Computed values

GaAlIn2Sb4 [Pm, No. 6], (2+2) SL by r²SCAN => calculated band gap Eg 0.28 eV
2H-CuScO2 [P63/mmc] by LDA+U => calculated band gap Eg 2.77 eV; vs measured: CuScO2 (phase not stated): optical gap = 3.3 eV
galena (lead sulfide) by GGA-PBE => calculated band gap Eg 0.50 eV; vs measured: band gap = 0.4 eV (bulk)
ScSbTe3, 2D sheet, bilayer, one layer rotated by 180°, Te directly above Sb by PBE+D3(BJ) (remark: doubtful: the gap is so narrow that the bands may be crossed or inverted) => calculated band gap Eg 0.06 eV
zinc-blende SiGe, (1+1) SL by LAK => calculated band gap Eg 1.20 eV; vs measured: Si0.5Ge0.5 (alloy, amorphous): optical gap = 1.45 eV (film, hydrogenated a-Si,Ge:H, about 50 at.% Ge, glow discharge, Tauc plot)
ScSbSeTe2, 2D sheet, 2L, parallel orientation, Te eclipsing Te by vdW-DF2 (remark: doubtful: the smearing may have much effect on the result) => calculated band gap Eg 0.24 eV
rhombohedral lithium niobate [R3c, No. 161] by GGA-PBEsol => calculated band gap Eg 3.47 eV; vs measured: band gap = 3.97 eV (optical absorption edge)
Ga2Pd2La [P4/nmm, No. 129] by r²SCAN => calculated band gap Eg 0.00 eV
tungsten diselenide, 2D sheet, 2L, parallel, top-layer Se over bottom-layer W by HSE06@PBE (remark: doubtful: the step to a band edge, which was taken from another method's bands, may not hold here) => calculated band gap Eg 1.87 eV
GaInO2, 2D sheet by HSE03 => calculated band gap Eg 1.55 eV
Zn4TeSeS2 [Pm, No. 6], (2+2) SL by GLLB-SC => calculated band gap Eg 1.80 eV
Mg3O2Se [P-3m1, No. 164] by HSE03 => calculated band gap Eg 0.00 eV